Calculated properties

Task: estimate the r2SCAN+D3(BJ) result for tetragonal KHg$_{4}$Bi$_{3}$ (#123).
Answer: calculated band gap 0.00 eV

Q: What does MVS give for α-V2O5 (Pmmn)?
A: The calculated band gap is 2.40 eV.
In experiments on it, the optical gap is 2.47 eV (orthorhombic alpha-V2O5, powder, UV-Vis absorption).

Q: What does HISS+SOC give for tetragonal In$_{2}$GaSbAs$_{4}$ (#121) (on the lattice of In2GaAlAs4)?
A: The calculated band gap is 0.00 eV.

Task: estimate the DFT (LDA) result for HfV2Se6 (C2/m) (on the lattice of HfPt2Se6).
Answer: calculated band gap 0.00 eV

Q: What does hybrid DFT (HSE06) give for rhombohedral MgLa$_{2}$ZrO$_{6}$ (#148) (+1.5% biaxial strain in the (0001) plane)?
A: The calculated band gap is 5.87 eV.

Task: estimate the HSEsol result for trigonal ordered Ti$_{0.25}$Zr$_{0.75}$SSe (#156).
Answer: calculated band gap 0.83 eV

Task: estimate the hybrid DFT (HSE06) result for monoclinic Ca$_{2}$RuBiO$_{6}$ (#12).
Answer: calculated band gap 0.85 eV

Q: What does hybrid DFT (HSE06) give for rhombohedral In$_{3}$Ga$_{4}$P$_{6}$As (#160) (+3% biaxial strain in the (0001) plane, other dimensions held)?
A: The calculated band gap is 1.13 eV.

Task: estimate the HISS result for monoclinic La$_{3}$Cu$_{2}$Sn$_{4}$ (#12) (+1% biaxial strain in the (100) plane).
Answer: calculated band gap 0.00 eV

Task: estimate the mBEEF result for tetragonal TiPt$_{4}$Al$_{3}$ (#123) (on the lattice of TiRu4Al3).
Answer: calculated band gap 0.00 eV

Task: estimate the r2SCAN+D3(BJ) result for triclinic Sn$_{6}$H$_{16}$O$_{4}$P$_{2}$ (#2) (+1.5% biaxial strain in the (100) plane).
Answer: calculated band gap 2.69 eV

Task: estimate the PBE0 result for α-B$_{2}$O$_{3}$ (#152) (started as P31).
Answer: calculated band gap 9.19 eV
As measured, it has a band gap of 9.0 eV (α, hexagonal).

Task: estimate the PBEsol+DMFT result for W2MoS5Te (P3m1).
Answer: calculated band gap 0.44 eV

Task: estimate the WC result for Mn2TiS4 (Cm).
Answer: calculated band gap 0.00 eV

Q: What does vdW-DF3-opt1 give for trigonal Sc$_{3}$Ni$_{2}$Cu (#164)?
A: The calculated band gap is 0.00 eV.

Task: estimate the HISS+SOC result for rhombohedral Y$_{3}$Sc$_{3}$Ga$_{2}$N$_{8}$ (#160).
Answer: calculated band gap 1.82 eV